Computed values

formula	symmetry	system	method	remark	calculated band gap [eV]	lab value
HfWO₄ (100)	P2₁	9.8 Å film	HSE03	-	0.68	-
MnO	-	(001)-oriented film, about 11 Å thick, with Co for the outermost Mn	PW91	-	0.00	-
rocksalt YN	Fm3̄m	-	DFT (r2SCAN)	-	0.60	band gap 1.5 eV
Y₂ScAlO₆ (112̄0)	P6̄m2	7.0 Å film	LAK	-	3.67	-
tiemannite (HgSe)	-	(110) facet, 6.6 Å film	HSE06+D3(BJ)	-	1.39	bulk HgSe (F-43m): band gap 0.0 eV (zero-gap material)
BiSbSe₃	R3m	atomically thin sheet, 1 layer	hybrid DFT (HSE06)	-	1.21	-
Al3PAs2	P3m1	(11-20) surface, 6.0 Å film	hybrid DFT (HSE06)	-	0.99	-
4H-SnS₂	P6₃mc	atomically thin sheet, 3 layers	PBEsol+D3(BJ)	-	1.23	bulk SnS2 (4-layer polytype, P63mc): band gap 2.22 eV (optical absorption)
InGa3As4	P-43m	-	DFT-LDA	doubtful: so small a gap may close between the k-points	0.10	In0.25Ga0.75As (alloy, F-43m): band gap 1.18 eV (film, strained on GaAs, optical measurement)
marcasite-type NiSb₂ (010)	-	9.6 Å film	DFT-LDA	-	0.00	-
Li2Mg2AsP	P-4m2	-	DFT (PBEsol)	-	1.17	-
BaHCl	-	(100)-oriented film, about 9 Å thick, with Pb for the outermost Ba	PBE+D3(BJ)	-	2.22	-
Sn2GeSeTe2	P3m1	(11-20) surface, 4.3 Å film	HSE06@PBE	-	1.34	-
In3AlGa2P3As3	P31m	-	DFT (PBEsol)	-	0.00	-
Ga3InN4	Cm	(010) surface, 8.3 Å film	HSE06@PBE	-	2.10	In0.25Ga0.75N (alloy, wurtzite, P63mc): band gap 2.71 eV (film, spectroscopic ellipsometry)
GaPb2Sn2	P2/c	(100) surface, 6.1 Å film	DFT-LDA	-	0.00	-
GeSi5	Imm2	(100) surface, 7.8 Å film, hydrogen-capped	PBE0@PBE	-	2.55	-
chalcopyrite CuInS₂ (110)	-	3.9 Å film	DFT (PBE)	-	1.48	bulk CuInS2 (tetragonal, I-42d): band gap 1.5 eV (direct)
GeSb2Te4	R3m	sheet, 1 layer	DFT-LDA	-	0.42	-
GeBi₂Te₄	R3̄m	-	DFT-LDA	-	0.49	band gap 0.18 eV
HfSi₂N₄	Pm	-	r²SCAN0	-	4.58	-
ferroelectric LiTaO₃ (112̄0)	-	7.7 Å film	DFT (PBEsol)	-	3.10	bulk LiTaO3 (R3c): band gap 4.7 eV
SrZrO3	Imma	-	hybrid DFT (HSE06)	-	5.10	-
Ba₂CuO₃ (001)	Immm	12.9 Å film	PBEsol+U	-	0.00	-
Ga₂AlAs₂Sb (112̄0)	P3m1	8.3 Å film	DFT (r2SCAN)	-	1.20	-
AgCrSeTe	R3m	(11-20) surface, 6.5 Å film	DFT (PBEsol)	doubtful: the gap is so narrow that the bands may be crossed or inverted	0.06	-
Pt	-	-	MS2	-	0.00	band gap 0 eV (a metal, no gap)
Bi3SbTe6	Pm	sheet, 2 layers	revPBE+D3	-	0.59	-
WSSe	P3m1	sheet, 3 layers	HSE06@PBE	-	0.86	WSSe (P3m1): optical gap 1.9 eV (film, 1 layer, 0 K, photoluminescence)
BiSbSe₂Te	R3̄m	atomically thin sheet, 3 layers	HSE06@PBE	-	0.79	bulk BiSbSe2Te (phase not stated): band gap 0.3 eV (single crystal, approximate, bulk gap of topological insulator)
WMo3	C2/m	(100) surface, 4.4 Å film	rev-vdW-DF2	-	0.00	-
wurtzite MgS	-	-	DFT (PBEsol)	-	3.31	-